compound & space group & system & method & remark & result & experimental value \\
\hline
diamond cubic Si & Fd-3m & Al substituting for Si, 3.12% Al & r²SCAN & - & theoretical max. energy gap near E$_{F}$ 0.698 eV; theoretical energy gap between occupied and unoccupied states 0.000 eV & undoped Si (diamond cubic, Fd-3m): band gap 1.12 eV (300 K, absorptance spectroscopy with Tauc analysis) \\
LaScAl2O6 & Imm2 & - & DFT-LDA & - & theoretical max. energy gap near E$_{F}$ 3.584 eV; theoretical energy gap between occupied and unoccupied states 3.584 eV & - \\
Al$_{3}$GaO$_{6}$ & Cm & substitutional Ge impurity at the Al site (Ge$_{\mathrm{Al}}$) (site 3 of 3), 1 in 12 & r2SCAN+D3(BJ) & - & theoretical max. energy gap near E$_{F}$ 2.880 eV; theoretical energy gap between occupied and unoccupied states 0.583 eV & Al3GaO6 (alloy, R-3c): band gap 7.88 eV (film, XPS energy-loss onset) \\
MgO$_{6}$Sn$_{2}$Zn & R3 & neutral interstitial Sn (Sn$_{\mathrm{i}}$), 40-atom cell & GGA-PBE & - & theoretical max. energy gap near E$_{F}$ 0.895 eV; theoretical energy gap between occupied and unoccupied states 0.895 eV & - \\
F$_{6}$SiTl$_{2}$ & Fm-3m & substitutional Zn impurity at the Tl site (Zn$_{\mathrm{Tl}}$), 1 in 8 & GGA-PBEsol & - & theoretical max. energy gap near E$_{F}$ 2.625 eV; theoretical energy gap between occupied and unoccupied states 0.823 eV & - \\
BN & P-6m2 & - & HSEsol & - & theoretical max. energy gap near E$_{F}$ 5.564 eV; theoretical energy gap between occupied and unoccupied states 5.564 eV & optical gap 6.04 eV (deep-UV cryogenic micro-photoluminescence of the exciton) \\
InGaAl2O6 & P-3m1 & - & HSEsol & - & theoretical max. energy gap near E$_{F}$ 4.324 eV; theoretical energy gap between occupied and unoccupied states 4.324 eV & - \\
C$_{5}$Si$_{4}$Sn & R3m & - & HSE06@PBE & - & theoretical max. energy gap near E$_{F}$ 1.621 eV; theoretical energy gap between occupied and unoccupied states 1.621 eV & - \\
CdTe$_{3}$Zn$_{2}$ & P3m1 & substitutional Au impurity at the Zn site (Au$_{\mathrm{Zn}}$) (site 1 of 2), 1 in 8 & GGA-PBE & - & theoretical max. energy gap near E$_{F}$ 0.501 eV; theoretical energy gap between occupied and unoccupied states 0.000 eV & - \\
MgO$_{4}$Zn$_{3}$ & Pm-3m & neutral Mg-on-Zn antisite defect (Mg$_{\mathrm{Zn}}$), 32-atom cell & HSE06@PBE & - & theoretical max. energy gap near E$_{F}$ 3.175 eV; theoretical energy gap between occupied and unoccupied states 3.175 eV & MgO4Zn3 (alloy, P63mc): band gap 3.83 eV (film, optical absorption) \\
O$_{3}$SrTi & P4mm & substitutional Fe impurity at the Ti site (Fe$_{\mathrm{Ti}}$), under -0.8% of biaxial strain in the (001) plane, 12.5% Fe & HSE & doubtful & theoretical max. energy gap near E$_{F}$ 1.354 eV & undoped O3SrTi (Pm-3m): band gap 3.2 eV (powder, photoelectrochemical photocurrent spectrum) \\
CdHgS$_{2}$ & R3m & substitutional P impurity at the S site (P$_{\mathrm{S}}$) (next to 3 Cd and 1 Hg), 1 in 14 & HSE & - & theoretical max. energy gap near E$_{F}$ 0.689 eV; theoretical energy gap between occupied and unoccupied states 0.160 eV; net magnetic moment of the simulation cell (spin only) 1 Bohr magnetons; largest on-site spin moment 0.124 Bohr magnetons & - \\
N$_{4}$NbO$_{4}$Ta$_{3}$ & Cm & neutral vacant O site (Va$_{\mathrm{O}}$) (site 4 of 4), 36-atom cell & HSE06@PBE & - & theoretical max. energy gap near E$_{F}$ 2.173 eV; theoretical energy gap between occupied and unoccupied states 0.941 eV & - \\
S$_{3}$SeZn$_{4}$ & P-43m & - & GGA-PBEsol & - & theoretical max. energy gap near E$_{F}$ 1.790 eV; theoretical energy gap between occupied and unoccupied states 1.790 eV & - \\
Sn2SSe & Pmn21 & Al substituting for Sn (next to 3 Se), 6.25% Al & rVV10 & - & theoretical max. energy gap near E$_{F}$ 0.587 eV; theoretical energy gap between occupied and unoccupied states 0.000 eV & - \\
epsilon-InSe & P-6m2 & - & HSEsol & - & theoretical max. energy gap near E$_{F}$ 0.960 eV; theoretical energy gap between occupied and unoccupied states 0.960 eV & band gap 1.31 eV (4 K, near-band-edge photoluminescence peak) \\